Simulation summary

compound, symmetry, system, functional, remark, result, experiment
SnSiO4, Pmma, at 3 GPa, DFT (r2SCAN), doubtful, hole effective mass (harmonic mean over directions) 1.596 m0, -
rhombohedral GaAlO3, No. 167, -, PBE+D3(BJ), -, effective mass of electrons 0.30 m0, -
Tl6WO6, R-3, -, DFT-PBE, -, hole effective mass (harmonic mean over directions) 0.623 m0, -
monoclinic Pt3NiGeSi3, No. 6, under biaxial strain of -0.8% in the (001) plane, MACE-MPA-0 (machine-learned potential), -, volume per atom 14.8 Å3/atom, -
tetragonal AgY2Ge2, No. 127, -, DFT-PBEsol, -, volume per atom 21.4 Å3/atom, -
InAlSb2, Cm, +1% biaxial strain in the (100) plane, PBEsol+SOC, -, density of electronic states g(E) within roughly 0.2 eV on either side of the Fermi level 0.446 states/eV per atom, -
TiCrO4, Pmn21, +2.25% shear strain between [010] and [001], hybrid DFT (HSE06), -, magnetic moment 0.33 μB/atom, -
monoclinic Ge3Si3N8, No. 6, -2.25% uniaxial strain parallel to [010], DFT-PBEsol, doubtful, hole effective mass (harmonic mean over directions) 3.572 m0, -
tetragonal TiRuIrAl, No. 99, +1.5% uniaxial strain parallel to [001], HSE03, -, calculated E_gap 0.00 eV, -
LaI2, -, 2D sheet, DFT-PBEsol, -, lowest ω_opt(Γ) (< 0 if imaginary) 71.51 cm⁻¹, -
Ga4Te, P-421c, -, PET-OMat-S (machine-learned potential), doubtful: it relaxed to a cell whose proportions differ from the given one's by over 8%; without LO-TO splitting, ω_max(Γ) 190 cm⁻¹, -
rhombohedral Ba2LaRuO6, No. 148, at p = 2.5 GPa, DFT-PBE, -, magnetic moment 0.30 μB/atom, -
LaPd5, P6/mmm, -, DFT-PBE, -, ρ_calc 9.863 g/cc; average nearest-neighbor distance ⟨dNN⟩ 2.776 Å; unit cell dimension a 5.384 Å; c lattice constant 4.501 Å; average distance from the Pd site to its first coordination shell 2.721 Å, "a = 5.3, c = 4.431 Å (diffraction)"
trigonal WReSSe3, No. 156, at p = 1 GPa, r2SCAN+rVV10, -, magnetic moment 0.15 μB/atom, -
rhombohedral BaTiO3, -, -1% uniaxial strain parallel to [0001], DFT-PBE, -, lowest ω_opt(Γ) (< 0 if imaginary) 157.5 cm⁻¹; ⟨ε∞⟩ 5.607; zero-frequency electronic refractive index (directional average) 2.368; birefringence Δn (ne − no) -0.143, "unstrained BaTiO3 (P4mm): electronic permittivity = 5.76 (square of refractive index), refractive index = 2.39 (single crystal, wavelength not explicitly stated), size of the birefringence = 0.064 (single crystal, at 600 nm)"
CsCl-type YRh, -, at p = 4 GPa, MACE-MPA-0 (machine-learned potential), -, volume per atom 19.6 Å3/atom, YRh (Pm-3m) at ambient pressure: volume = 19.77 Å³/atom (diffraction)
triclinic Si9Ge3N16, No. 1, -, DFT (r2SCAN), -, volume per atom 10.9 Å3/atom, -
orthorhombic Sc3Co2Ge3, No. 63, under biaxial strain of +1% in the (001) plane, optB86b-vdW, -, density of electronic states g(E) within roughly 0.4 eV on either side of the Fermi level 0.697 states/eV per atom, -
trigonal MgCd2S2Se, No. 156, under biaxial strain of -2.4% in the (11-20) plane, DFT (LDA), -, total energy per atom referenced to zero strain 7.803 meV per atom; average in-plane stress (tensile positive) -2.063 GPa, -
monoclinic TiTaNbO6, No. 12, -, DFT-PBEsol, -, density of electronic states g(E) within roughly 0.4 eV on either side of the Fermi level 0.325 states/eV per atom, -
cubic AgWO3, No. 221, -, MACE-MPA-0 (machine-learned potential), -, volume per atom 12.9 Å3/atom, -
trigonal WMoSe4, No. 164, -, r2SCAN+rVV10, doubtful: it includes the strain energy of another functional's geometry, E_f -0.68 eV/atom, -
27R-SiC, -, +1.6% uniaxial strain parallel to [11-20], DFT-PBEsol, -, volume per atom 10.4 Å3/atom, "unstrained SiC (27-layer polytype, R3m): volume = 10.34 Å³/atom (diffraction)"
orthorhombic ThRh, No. 63, -, MACE-MPA-0 (machine-learned potential), -, volume per atom 23.4 Å3/atom, -